crystal, symmetry, case, experimental value, functional, remark, result
K2CO3, P63/mmc, -, K2CO3 (P21/c): formation enthalpy = -1151 kJ/mol (298 K), HSE06, -, heat of formation -1.8 eV per atom
hexagonal LuRu3B2, "P6/mmm, no. 191", -, -, GGA-PBE, -, magnetization M 0.0 μB/atom
orthorhombic Cs2KMnO4, "Pmn21, no. 31", -, -, r2SCAN+U, -, volume per atom 21 Å³/atom
rhombohedral Ta2Mo2O11, "R-3m, no. 166", -, -, r²SCAN, -, ρ 5.13 g/cm³; signed distance to the hull of all other phases (positive above) -4 meV/atom; atomisation energy per atom 6.45 eV per atom
tetragonal Pr6Fe13Pd, "I4/mcm, no. 140", -, -, r²SCAN, -, ρ 7.38 g/cm³; signed distance to the hull of all other phases (positive above) 53 meV/atom; DOS(E_F) 0.85 per eV per atom
monoclinic RbMn2I5, "C2, no. 5", -, -, r²SCAN, -, heat of formation -1.0 eV per atom
monoclinic Na3BiMg2O6, "C2/m, no. 12", -, -, r²SCAN, -, magnetization M 0.0 μB/atom
orthorhombic LiMnSnO4, "Imma, no. 74", -, -, r2SCAN+U, -, maximum magnetic moment on an individual atom 3.39 Bohr magnetons; μ_0M_s 0.00 T; energy by which FM order is favored over the best competing order -32 meV per magnetic atom
hexagonal SrAgAs, "P63/mmc, no. 194", -, -, GGA-PBEsol, -, magnetization M 0.0 μB/atom
In2AlN3, Cmc21, -, -, "an optimally tuned hybrid (PBE-based, with a spin-orbit correction)", -, computed difference between the minimum direct gap and the fundamental gap with the optimally tuned hybrid functional 0.00 eV
URuB4, Cmmm, -, -, r²SCAN, -, −ΔE_rxn with H2O(s) 1.63 eV per molecule
tetragonal Mn2TlAs2, "I4/mmm, no. 139", -, -, r²SCAN, -, computed E_gap 0.0 eV
orthorhombic Rb2CrBr4, "Cmce, no. 64", -, -, r2SCAN+rVV10, -, computed E_g^dir 0.60 eV
Cs2Cu3O4, R-3m, -, -, r²SCAN, the magnetic order is undecided, magnetization M 0.3 μB/atom
monoclinic Ba2Pt8Ag2Zn7, "C2/m, no. 12", -, -, HSE06, -, computed E_gap 0.0 eV
monoclinic Bi2Sc2Hf3S12, "C2/m, no. 12", -, -, r2SCAN+rVV10, -, magnetization M 0.0 μB/atom
α-strontium metatantalate, -, -, volume = 13.12 Å³/atom (diffraction), r2SCAN+rVV10, -, volume per atom 13 Å³/atom
triclinic Mg2MnCrO6, "P1, no. 1", -, -, r2SCAN+U, -, volume per atom 10 Å³/atom
trigonal NaCu6As3, "P-31m, no. 162", -, -, r²SCAN, -, ρ 5.92 g/cm³; signed distance to the hull of all other phases (positive above) 39 meV/atom; atomisation energy per atom 3.40 eV per atom; DOS(E_F) 0.33 per eV per atom
Zr2RuCd, Fm-3m, -, -, r²SCAN, -, heat of formation -0.2 eV per atom
trigonal LiMnSe2, "P3m1, no. 156", -, -, r²SCAN, -, heat of formation -0.8 eV per atom
rhombohedral IrSeBr, "R-3, no. 148", -, -, HSE06, -, computed E_gap 1.9 eV
tetragonal LuPdCuIn, "P4/nmm, no. 129", -, -, r²SCAN, -, ρ 10.64 g/cm³; signed distance to the hull of all other phases (positive above) 62 meV/atom; atomisation energy per atom 4.27 eV per atom; DOS(E_F) 0.50 per eV per atom
CaLaF5, P212121, no spin, -, r²SCAN, -, ρ 4.50 g/cm³; atomisation energy per atom 5.79 eV per atom
CeB2S, P4/mmm, -, -, GGA-PBE, -, maximum magnetic moment on an individual atom 0.99 Bohr magnetons; μ_0M_s 0.17 T; magnitude of the spin polarization at the Fermi level 74 %; energy by which FM order is favored over the best competing order -2 meV per magnetic atom
orthorhombic K2S2O7 (potassium pyrosulphate), "Imm2, no. 44", -, -, r²SCAN, -, magnetization M 0.0 μB/atom
monoclinic Na3Cu2OsO6, "C2/m, no. 12", -, -, HSE06, -, E_g^HSE06 2.86 eV
monoclinic dirubidium molybdate, -, -, -, r2SCAN+rVV10, -, magnetization M 0.0 μB/atom
orthorhombic Ba2La2Cu2HgSiO10, "Fmm2, no. 42", -, -, r²SCAN, -, heat of formation -2.4 eV per atom
YbOCl, P213, -, -, r2SCAN+rVV10, -, ρ 7.29 g/cm³; signed distance to the hull of all other phases (positive above) 122 meV/atom; atomisation energy per atom 5.16 eV per atom
zinc-blende ZnSe, F-43m, -, -, "an optimally tuned hybrid (PBE-based, with a spin-orbit correction)", -, computed difference between the minimum direct gap and the fundamental gap with the optimally tuned hybrid functional 0.00 eV
rhombohedral CsNa2Au3As2, "R-3m, no. 166", -, -, r2SCAN+rVV10, -, heat of formation -0.5 eV per atom